vanadium monoxide (space group R-3m, no. 166) / DFT (PBEsol) / V/N: 8.5 A^3/atom; vs lab value: VO (Fm-3m): volume = 8.74 Å³/atom (diffraction)
Mg5CdY8Ag2 (space group I4/mmm) / DFT (PBEsol) / V/N: 25.3 A^3/atom